revPBE run on sylvanite AgAuTe4 finished: formation enthalpy = -0.1 eV atom⁻¹
B3LYP run on Y3Ga5O12 [Ia-3d] finished: modulus of elasticity in shear (isotropic) = 88.3 GPa, E_iso = 224 GPa, isotropic Poisson ratio ν = 0.271, c11 = 272 GPa, c12 = 110 GPa, c13 = 110 GPa [measured: shear modulus = 92 GPa (garnet, single crystal, average from measured elastic constants, Brillouin scattering), Young's modulus = 235 GPa (garnet, single crystal, average from measured elastic constants, Brillouin scattering), Poisson's ratio = 0.28 (garnet, single crystal, average from measured elastic constants, Brillouin scattering), C11 = 290 GPa (garnet), C12 = 116 GPa (single crystal)]
r2SCAN0 run on rhombohedral B4C [R-3m, #166] finished: calculated minimum direct energy gap = 3.44 eV [measured: band gap = 2.1 eV (rhombohedral, 298 K, listed as direct)]
HSE06+D3 run on Ba4 Cl2 Ge3 S9 [P63, #173] finished: volume = 27 A^3/atom [measured: volume = 27.96 Å³/atom (293 K, diffraction)]
optB88-vdW run on NaNO2 [Imm2] finished: unit-cell edge length a = 3.491 Å, b-axis lattice constant = 5.425 Å, unit-cell edge length c = 5.526 Å [measured: a = 3.642, b = 5.375, c = 5.653 Å (diffraction, on the paper's own axes)]
PBE0 run on 1T-TiTe2 [P-3m1] finished: unit-cell edge length a = 3.783 Å, unit-cell edge length c = 7.061 Å [measured: a = 3.764 Å (CdI2 type, X-ray diffraction)]
revPBE+D3 run on zinc-blende AlP finished: electronic contribution to the dielectric constant = 7.94 [measured: electronic permittivity = 7.54]
rev-vdW-DF2 run on GdMnO3 [Pnma] finished: magnetization M = 0.6 Bohr magnetons per atom